Calculated properties

compound  space group  case  experimental value  method  result
Mg2GeO4  I-42d  temperature: 300  -  Boltzmann equation in r2SCAN  directionally averaged lattice thermal conductivity κL at 300 K from the r2SCAN phonon BTE 14.65 W/m·K; minimum principal component of κph(300 K) from the BTE at the r²SCAN level 14.53 W/m·K; ratio of maximum to minimum directional lattice thermal conductivity at 300 K from the Boltzmann transport equation with the r2SCAN functional 1.02; mean ratio of phonon line width to phonon frequency at 300 K (DFT-BTE, r2SCAN) 1.00 %; r2SCAN BTE coherent share of κ_lat at 300 K 4.00 %
LuSc5Au6Sb8  I-4  temperature: 300  -  Boltzmann equation in r2SCAN+rVV10  directionally averaged lattice thermal conductivity κL at 300 K from the r2SCAN phonon BTE 1.09 W/m·K; minimum principal component of κph(300 K) from the BTE at the r²SCAN level 1.08 W/m·K; ratio of maximum to minimum directional lattice thermal conductivity at 300 K from the Boltzmann transport equation with the r2SCAN functional 1.01; mean ratio of phonon line width to phonon frequency at 300 K (DFT-BTE, r2SCAN) 2.00 %; r2SCAN BTE coherent share of κ_lat at 300 K 13.00 %
Ba2ThTe4  Pbam  temperature: 300  -  Boltzmann equation in r2SCAN+rVV10  directionally averaged lattice thermal conductivity κL at 300 K from the r2SCAN phonon BTE 1.73 W/m·K; minimum principal component of κph(300 K) from the BTE at the r²SCAN level 1.04 W/m·K; ratio of maximum to minimum directional lattice thermal conductivity at 300 K from the Boltzmann transport equation with the r2SCAN functional 2.31; mean ratio of phonon line width to phonon frequency at 300 K (DFT-BTE, r2SCAN) 1.70 %; r2SCAN BTE coherent share of κ_lat at 300 K 7.09 %
ordered Sc2Se0.5S2.5  Pmmm  temperature: 300, grain: 20  -  Boltzmann equation in r2SCAN+rVV10  directionally averaged lattice thermal conductivity κL at 300 K from the r2SCAN phonon BTE 9.26 W/m·K; minimum principal component of κph(300 K) from the BTE at the r²SCAN level 5.65 W/m·K; ratio of maximum to minimum directional lattice thermal conductivity at 300 K from the Boltzmann transport equation with the r2SCAN functional 2.17; mean ratio of phonon line width to phonon frequency at 300 K (DFT-BTE, r2SCAN) 1.28 %; r2SCAN BTE coherent share of κ_lat at 300 K 2.23 %; direction-averaged lattice thermal conductivity κL for 20 nm grains at 300 K from dispersion-corrected r2SCAN 3.7 W/m·K
AlTaO4  I41md  temperature: 300  AlTaO4 (C2/m): thermal conductivity 3.9 W/(m K) (polycrystal, 94.5% dense, 298 K, laser flash with DSC heat capacity)  Boltzmann equation in r2SCAN  directionally averaged lattice thermal conductivity κL at 300 K from the r2SCAN phonon BTE 10.87 W/m·K; minimum principal component of κph(300 K) from the BTE at the r²SCAN level 10.64 W/m·K; ratio of maximum to minimum directional lattice thermal conductivity at 300 K from the Boltzmann transport equation with the r2SCAN functional 1.03; mean ratio of phonon line width to phonon frequency at 300 K (DFT-BTE, r2SCAN) 1.88 %; r2SCAN BTE coherent share of κ_lat at 300 K 4.38 %
LaCo3O6  C2/m  temperature: 300  -  Boltzmann equation in r2SCAN  directionally averaged lattice thermal conductivity κL at 300 K from the r2SCAN phonon BTE 29.49 W/m·K; minimum over directions of the r2SCAN lattice thermal conductivity (LTC) at 300 K 11.11 W/m·K; κL,max/κL,min (r2SCAN, 300 K) 3.9; mean fractional phonon linewidth ⟨Γ/ω⟩ at T = 300 K from r²SCAN 0.6 %; r2SCAN BTE coherent share of κ_lat at 300 K 1.17 %
chalcopyrite AgInTe2  -  temperature: 300  thermal conductivity 0.8 W/(m K) (chalcopyrite, polycrystal, total thermal conductivity)  Boltzmann equation in r2SCAN  directionally averaged lattice thermal conductivity κL at 300 K from the r2SCAN phonon BTE 1.84 W/m·K; minimum principal component of κph(300 K) from the BTE at the r²SCAN level 1.78 W/m·K; ratio of maximum to minimum directional lattice thermal conductivity at 300 K from the Boltzmann transport equation with the r2SCAN functional 1.11; mean ratio of phonon line width to phonon frequency at 300 K (DFT-BTE, r2SCAN) 5.20 %; r2SCAN BTE coherent share of κ_lat at 300 K 5.00 %
Cu3TaTe3S  R3m  temperature: 300  -  Boltzmann equation in r2SCAN+rVV10  directionally averaged lattice thermal conductivity κL at 300 K from the r2SCAN phonon BTE 5.15 W/m·K; minimum principal component of κph(300 K) from the BTE at the r²SCAN level 5.11 W/m·K; ratio of maximum to minimum directional lattice thermal conductivity at 300 K from the Boltzmann transport equation with the r2SCAN functional 1.01; mean ratio of phonon line width to phonon frequency at 300 K (DFT-BTE, r2SCAN) 1.45 %; r2SCAN BTE coherent share of κ_lat at 300 K 0.86 %
As2Te2Se  P21/c  temperature: 300  -  Boltzmann equation in r2SCAN+rVV10  directionally averaged lattice thermal conductivity κL at 300 K from the r2SCAN phonon BTE 0.83 W/m·K; minimum principal component of κph(300 K) from the BTE at the r²SCAN level 0.52 W/m·K; ratio of maximum to minimum directional lattice thermal conductivity at 300 K from the Boltzmann transport equation with the r2SCAN functional 2.23; mean ratio of phonon line width to phonon frequency at 300 K (DFT-BTE, r2SCAN) 1.77 %; r2SCAN BTE coherent share of κ_lat at 300 K 11.68 %
CuSbTeSe  Pnma  temperature: 300  -  Boltzmann equation in r2SCAN+rVV10  directionally averaged lattice thermal conductivity κL at 300 K from the r2SCAN phonon BTE 1.02 W/m·K; minimum principal component of κph(300 K) from the BTE at the r²SCAN level 0.51 W/m·K; ratio of maximum to minimum directional lattice thermal conductivity at 300 K from the Boltzmann transport equation with the r2SCAN functional 3.40; mean ratio of phonon line width to phonon frequency at 300 K (DFT-BTE, r2SCAN) 4.82 %; r2SCAN BTE coherent share of κ_lat at 300 K 13.86 %
YRh(BO3)2  R-3  temperature: 300  -  Boltzmann equation in r2SCAN  directionally averaged lattice thermal conductivity κL at 300 K from the r2SCAN phonon BTE 14.07 W/m·K; minimum principal component of κph(300 K) from the BTE at the r²SCAN level 12.32 W/m·K; ratio of maximum to minimum directional lattice thermal conductivity at 300 K from the Boltzmann transport equation with the r2SCAN functional 1.21; mean ratio of phonon line width to phonon frequency at 300 K (DFT-BTE, r2SCAN) 1.07 %; r2SCAN BTE coherent share of κ_lat at 300 K 1.96 %
chalcopyrite AgGaTe2  -  temperature: 300  thermal conductivity 1 W/(m K) (chalcopyrite, 300 K)  Boltzmann equation in r2SCAN+rVV10  directionally averaged lattice thermal conductivity κL at 300 K from the r2SCAN phonon BTE 1.57 W/m·K; minimum principal component of κph(300 K) from the BTE at the r²SCAN level 1.52 W/m·K; ratio of maximum to minimum directional lattice thermal conductivity at 300 K from the Boltzmann transport equation with the r2SCAN functional 1.05; mean ratio of phonon line width to phonon frequency at 300 K (DFT-BTE, r2SCAN) 3.30 %; r2SCAN BTE coherent share of κ_lat at 300 K 6.00 %